Simulation summary

SiTeS [P-1]; HSE06 hybrid DFT; calculated minimum direct band gap: 2.77 eV; density: 2.79 g/cm3; energy above the convex hull of competing phases: 22 meV per atom
CuHgInTe3 [Cm]; HSE06+D3; calculated minimum direct band gap: 0.69 eV; calculated fundamental gap including spin–orbit effects: 0.47 eV; density: 6.94 g/cm3; energy above the convex hull of competing phases: 7 meV per atom
PbSnO4 [I-4]; HSE06 hybrid DFT; calculated minimum direct band gap: 2.63 eV
Ba2Mg2Sb3 [C2/m]; HSE06 hybrid DFT; calculated minimum direct band gap: 0.78 eV
Zn2VN3 [Cmc21]; HSE06 hybrid DFT; calculated minimum direct band gap: 2.53 eV; vs expt.: Zn2VN3 (alloy, P63mc): band gap 2.15 eV (film, optical transmittance edge)
Ag2Cu2TiS4 [I-42m], spin-unpolarized; r2SCAN+rVV10; calculated minimum direct band gap: 1.94 eV
In5SnSb3Te [P1]; HSE06 hybrid DFT; calculated minimum direct band gap: 0.21 eV
Ca3V2O8 [Cmce]; r2SCAN0; calculated minimum direct band gap: 6.49 eV; density: 3.25 g/cm3; energy above the convex hull of competing phases: 34 meV per atom; vs expt.: Ca3V2O8 (R3c): optical gap 3.5 eV (fundamental absorption boundary, optical absorption), density 3.177 g/cm³ (X-ray density)
ZnBeSe2 [I-42d]; HSE06 hybrid DFT; calculated minimum direct band gap: 3.58 eV
Be2SnGeP4 [I-4]; r2SCAN meta-GGA; calculated minimum direct band gap: 1.45 eV
SrZrGeO5 [C2/c]; HSE06 hybrid DFT; calculated minimum direct band gap: 5.50 eV; density: 4.86 g/cm3; energy above the convex hull of competing phases: -10 meV per atom
GaSiO3 [I41/a]; HSE06 hybrid DFT; calculated minimum direct band gap: 4.81 eV